Calculated properties

When Ta2O5 in I4/mmm is calculated with HSE06@PBE, the theoretical bandgap energy is 3.44 eV. Measurements on Ta2O5 (Amm2) find a band gap of 4.0 eV (powder, diffuse reflectance).
We ran B3LYP on rhombohedral AlI6Ti in R3 (on the lattice of TiCrI6) and found that its theoretical bandgap energy is 0.79 eV.
When monoclinic Cl2Mn in C2/m is calculated with DFT-HSE06, the theoretical bandgap energy is 4.89 eV.
When monoclinic LaO8ScTa2 in P2 is calculated with DFT-r2SCAN, the theoretical bandgap energy is 4.45 eV.